First-principles data

LDA run on B2 platinum manganese (Pm-3m) (remark: not the ground state) finished: largest on-site spin moment = 3.505 Bohr magnetons [experiment: MnPt (tetragonal, P4/mmm): ordered moment = 4.3 μB (for Mn, 290 K)]
r2SCAN run on K2Ti4Cr2O13 (C2/m) finished: largest on-site spin moment = 2.210 Bohr magnetons
r2SCAN run on MnPdP2O7 (C2/c) finished: largest on-site spin moment = 4.590 Bohr magnetons
PBEsol+U run on CaMnF4 (I4/mcm), biaxially strained by +2.4% in the (001) plane, cell otherwise fixed finished: largest on-site spin moment = 4.744 Bohr magnetons
BLYP run on K2SrNiN6O12 (Fm-3), pressurized to 4.5 GPa finished: largest on-site spin moment = 1.349 Bohr magnetons
PBE run on MnZnTe2 (Cm), +0.75% biaxial strain in the (010) plane finished: largest on-site spin moment = 4.043 Bohr magnetons, strain energy per atom = 0.598 meV per atom, average in-plane normal stress (+ tensile, − compressive) = 0.534 GPa
PBE run on Mn5Au4Si6 (Immm) finished: largest on-site spin moment = 2.850 Bohr magnetons
PBEsol run on ScBi2FeO6 (R3), (0001)-plane biaxial strain: +0.5% finished: largest on-site spin moment = 3.938 Bohr magnetons, strain energy per atom = 0.473 meV per atom, average in-plane normal stress (+ tensile, − compressive) = 1.423 GPa
PBE run on Ti4Ni7Ge6 (Im-3m) finished: largest on-site spin moment = 0.217 Bohr magnetons
PBE run on VCrIrB2 (Cmcm) finished: largest on-site spin moment = 1.460 Bohr magnetons
PBE run on BaMn6Ni2Al3 (P6/mmm) finished: largest on-site spin moment = 3.500 Bohr magnetons
PBEsol run on CaLa2FeO6 (R-3), -0.5% strain applied along the [0001] axis finished: largest on-site spin moment = 1.731 Bohr magnetons, strain energy per atom = 0.158 meV per atom, uniaxial stress (tension positive) = -0.844 GPa
PBE+U run on CsK2MnF6 (I4/mmm) finished: largest on-site spin moment = 3.820 Bohr magnetons
PBE+U run on CsCrNb2O7 (Pmc21) finished: largest on-site spin moment = 3.010 Bohr magnetons
PBE+U run on FeZn2F6 (P42/mnm) finished: largest on-site spin moment = 3.790 Bohr magnetons
PBE+U run on Sr2LaMn3O9 (C2/m) finished: largest on-site spin moment = 3.500 Bohr magnetons
HSE06 run on manganese(II) telluride (P6_3/mmc), pressurized to 1 GPa finished: largest on-site spin moment = 4.306 Bohr magnetons [experiment: MnTe (P63/mmc): ordered moment = 4.62 μB (for Mn, at 2 K, by neutron diffraction, on a single crystal)]
PBE run on MnFeC2O6 (R-3) finished: largest on-site spin moment = 4.223 Bohr magnetons
r2SCAN run on Sr4V3O10 (C2/m) finished: largest on-site spin moment = 1.060 Bohr magnetons
PBE+D3(BJ) run on MnBi2Se2Te2 (R3m) finished: largest on-site spin moment = 4.210 Bohr magnetons
PBE run on CaPbCrNbO6 (F-43m), lattice parameters set to SrPbCrNbO6 values finished: largest on-site spin moment = 2.661 Bohr magnetons
HSE06 run on MnMgSe2 (R3m) (remark: not the ground state) finished: largest on-site spin moment = 4.438 Bohr magnetons
PBE run on Lu3Ni11C4 (P6/mmm) finished: largest on-site spin moment = 0.000 Bohr magnetons
PBE run on VCoAs (Pnma) finished: largest on-site spin moment = 1.110 Bohr magnetons